Calculated properties

ScSbSe2Te [R3m] by SCAN => reciprocal of the direction-averaged inverse hole effective mass 0.615 m_e
As2S3 (arsenious sulfide), freestanding sheet by DFT-r2SCAN => CBM depth below vacuum 3.7 eV
Ag3Cu3Sn2 [Pmm2], ε_biaxial = -0.75%, strain plane (100) in the ordered-cell basis by DFT (LDA) => unit-cell edge length a 4.498 angstrom, lattice parameter b 5.672 angstrom, c-axis lattice parameter 4.853 angstrom
Ga2TeSe [P3m1], freestanding sheet, 3-layer-thick film by PBE+D3+SOC (remark: doubtful) => CBM depth below vacuum 4.4 eV
PtNiGe [Pmmn], (100) surface, 7.0 Å film by vdW-DF-C09 => density of states within about 0.2 eV of the Fermi energy 0.700 states/eV per atom
WMo3O12 [Amm2], freestanding sheet, 2-layer-thick film by rev-vdW-DF2 (remark: doubtful) => ionization potential (IP) 8.2 eV
Na2SiO3 (disodium metasilicate) [Cmc21] by DFT-PBE => mean atomic volume 13 Å³ per atom; vs experiment: volume = 12.58 Å³/atom (diffraction)
TaMoN2 [P3], Sn substituting for Mo (site 2 of 3), 1 in 9 by r2SCAN+SOC (remark: doubtful: it includes the strain energy of another functional's geometry) => substitution energy E_sub 3.3 eV
SnSi6Ge7 [C2] by DFT-PBEsol => formation enthalpy 0.0 eV atom⁻¹
ZrTiH2 [Pmmm], neutral missing Ti atom, 32-atom simulation cell by rev-vdW-DF2 => density of states within about 0.4 eV of the Fermi energy 0.602 states/eV per atom
Cs2Pt3S4 [Fmmm] by PET-MAD-S 1.6 (machine-learned potential) => bulk elastic modulus 27 GPa
W2As3 [C2/m], Si-for-As substitution (site 2 of 3), doped with 16.7% silicon by DFT-PBE => unit-cell edge length a 13.41 angstrom, lattice parameter b 3.256 angstrom, c-axis lattice parameter 9.660 angstrom, average distance from the dopant site to its 4 nearest neighbors 2.566 angstrom, relative change in mean atomic volume -1.935 %
HfSSe [P3m1], ε_biaxial = +1.5%, strain plane (0001) by PBE+D3(BJ) => unit-cell edge length a 3.715 angstrom, c-axis lattice parameter 5.899 angstrom
epsilon-Cu3Sn(100) surface [Pmmn], 6.4 Å thick film by DFT-PBEsol => E_vac − E_F 4.7 eV
InAl4Sb5 [Cm], neutral missing Al atom (site 2 of 4), 30-atom simulation cell by revPBE (remark: doubtful: the moment doesn't fit the electron count, so bands are partly filled on this k-mesh) => total magnetic moment per cell 0.871 Bohr magnetons, maximum local spin moment 0.087 Bohr magnetons
Cs3Mg3Br7Cl2 [C2/m] by SevenNet-0 (machine-learned potential) => shear sound speed (polycrystalline) 1.395 km s⁻¹, Debye characteristic temperature from elastic data 144.6 K
Ge7Sn3 [Imm2] by PET-OMat-S (machine-learned potential) => mean atomic volume 27 Å³ per atom
Ga3Al2Sb5(11-20) surface [R3m], 6.6 Å thick film by DFT-PBE => ionization potential (IP) 4.7 eV
D023 zirconium trialuminide(100) surface [I4/mmm], 6.0 Å thick film by DFT-r2SCAN (remark: doubtful: it includes the strain energy of another functional's geometry) => surface energy per unit area 1.8 J m⁻²
Ga2NP [R3m] by DFT-PBEsol => formation enthalpy -0.2 eV atom⁻¹
cubic CsO4Cl [F-43m], neutral missing Cs atom, 24-site supercell, all Δμ = 0 relative to the elemental phases by DFT-r2SCAN (remark: doubtful: it includes the strain energy of another functional's geometry) => defect formation energy 6.6 eV
NaTl, (110) film, about 8 Å thick, with La for the outermost Na by DFT (LDA) => E_vac − E_F 3.5 eV
GaAlP2 [R3m], As-for-P substitution (next to 3 Al and 1 Ga), -2.4% equibiaxial strain in (0001) ∥ cubic {111}, replacing 1 in every 16 by DFT-PBEsol => unit-cell edge length a 3.765 angstrom, c-axis lattice parameter 38.40 angstrom, average distance from the dopant site to its 4 nearest neighbors 2.393 angstrom, relative change in mean atomic volume 0.370 %
TiNiSi2 [Pmmm], Co-for-Ni substitution, 1 out of 8 by DFT-PBEsol => unit-cell edge length a 3.499 angstrom, lattice parameter b 3.744 angstrom, c-axis lattice parameter 3.796 angstrom, average distance from the dopant site to its 12 nearest neighbors 2.584 angstrom, relative change in mean atomic volume 0.040 %